Computed values

When unstrained BeO (wurtzite, P63mc) is measured, the band gap is 10.6 eV. With HSE, we obtain for wurtzite beryllium monoxide (P6_3mc) (+1.5% biaxial strain in the (11-20) plane, other dimensions held) a calculated band gap of 9.17 eV.